{"compound": "CoTi₃", "space_group": "Immm, #71", "method": "DFT-r2SCAN", "minimum optical phonon frequency ω_min at the Γ point (imaginary modes negative) [cm⁻¹]": 143.6}
{"compound": "CoIr3Sb4TeSe3", "space_group": "R3", "method": "MS2", "orientationally averaged effective hole mass (harmonic average) [m_e]": 0.394}
{"compound": "AsBrZn₂", "space_group": "I-42d, #122", "method": "r²SCAN+D3(BJ)", "average ε∞": 6.373, "long-wavelength index of refraction (isotropic average)": 2.524}
{"compound": "Na4Cl3Br", "space_group": "Pm-3m", "method": "r²SCAN+D3(BJ)", "low-frequency dielectric constant": 5.6}
{"compound": "Ga2BN2P", "space_group": "Imm2", "method": "PET-OMat-S (machine-learned potential)", "volume per atom [Å^3/atom]": 11.9}
{"compound": "LaAlSi", "space_group": "P-6m2", "system": "on the lattice of LaAlGe", "observed": "unstrained LaAlSi (body-centered tetragonal, LaPtGe-type, I41md): highest zone-centre phonon = 422 cm⁻¹ (single crystal, 300 K, polarized Raman spectroscopy)", "method": "DFT-r2SCAN", "remark": "without LO-TO splitting", "highest-frequency Γ mode without LO–TO splitting [cm⁻¹]": 398}
{"compound": "Cs₂LaLuS₄", "space_group": "P-3m1, #164", "method": "DFT-r2SCAN", "low-frequency dielectric constant": 12.2}
{"compound": "Au₂GaY₃", "space_group": "P4/mmm, #123", "method": "PET-MAD-S 1.6 (machine-learned potential)", "remark": "without LO-TO splitting", "highest-frequency Γ mode without LO–TO splitting [cm⁻¹]": 164}
{"compound": "AuCu₂Ir", "space_group": "R3m, #160", "method": "DFT-HSE06", "E_f [eV per atom]": 0.15}
{"compound": "GaNbO₄ (gallium orthoniobate)", "space_group": "F-43m, #216", "observed": "GaNbO4 (C2): volume = 12.59 Å³/atom (diffraction)", "method": "MS2", "volume per atom [Å^3/atom]": 25.6}
{"compound": "BCo₂SiY", "space_group": "I4mm, #107", "method": "DFT-HSE06", "remark": "without LO-TO splitting", "highest-frequency Γ mode without LO–TO splitting [cm⁻¹]": 491}
{"compound": "Ta3Rh5", "space_group": "Cmmm", "system": "-0.8% biaxial strain in the (001) plane", "method": "DFT-r2SCAN", "longest Rh bond length in the first coordination shell [Å]": 2.861, "ε⊥ (normal to the (001) plane) [%]": 1.082}